We ran GFN1-xTB (tight binding) on Ge3Si in Pmma and found that its volume is 23.7 Å³ per atom.
We ran BEEF-vdW on Hf2CS MAX phase in P63/mmc (-3% biaxial strain in the (0001) plane) and found that its volume is 14.4 Å³ per atom.
When CdBi2S4 in R-3m (+0.75% uniaxial strain along [1-100]) is calculated with rev-vdW-DF2, the volume is 24.5 Å³ per atom.
We ran PET-OMat-S+D3(BJ) (machine-learned potential) on Ca3GeO in Imma (+1% uniaxial strain along [100]) and found that its volume is 20.6 Å³ per atom. Measurements on unstrained Ca3GeO (Pm-3m) find a volume of 21.14 Å³/atom (diffraction).